First-principles data

[hybrid DFT (HSE06)] BaO6SrTiZr (space group Pmm2, #25), -2.4% [001] uniaxial strain, lateral dimensions fixed: calculated E_gap = 3.8 eV
[HSE06+D4] SrCaO2 (space group R-3m): calculated E_gap = 4.9 eV
[PW91] CaCu5-type lanthanum pentanickel, under biaxial strain of +1.6% in the (0001) plane, other dimensions fixed: calculated E_gap = 0.0 eV [experiment: unstrained LaNi5 (P6/mmm): band gap 0 eV (a metal, no gap)]
[GLLB-SC] Hf2S6Sn, atomically thin sheet: calculated E_gap = 2.2 eV
[DFT-PBE] Ag2CoCu (space group Pmm2, #25), 3 GPa: calculated E_gap = 0.0 eV
[DFT (LDA)] HfVSe2Te2, sheet: calculated E_gap = 0.0 eV
[HSE06@PBE] GeSe, sheet, +2.4% uniaxial strain along a shortest lattice vector: calculated E_gap = 1.3 eV
[PBE0@PBE] WMoTe4 (space group P-6m2), +1.6% uniaxial strain along [1-100], other dimensions held: calculated E_gap = 1.7 eV
[HSE06@PBE] SnGe5N8 (space group F-43m): calculated E_gap = 2.5 eV
[PBE+D4] MgAgB2 (space group P-6m2), at 6 GPa: calculated E_gap = 0.0 eV
[HSE06@PBE] Ge2S3Se, sheet (remark: doubtful: the step to a band edge, which was taken from another method's bands, may not hold here): calculated E_gap = 0.8 eV
[HSEsol] zinc-blende Si0.5Ge0.5 (space group F-43m, #216): calculated E_gap = 1.1 eV [experiment: Si0.5Ge0.5 (alloy, amorphous): optical gap 1.45 eV (film, hydrogenated a-Si,Ge:H, about 50 at.% Ge, glow discharge, Tauc plot)]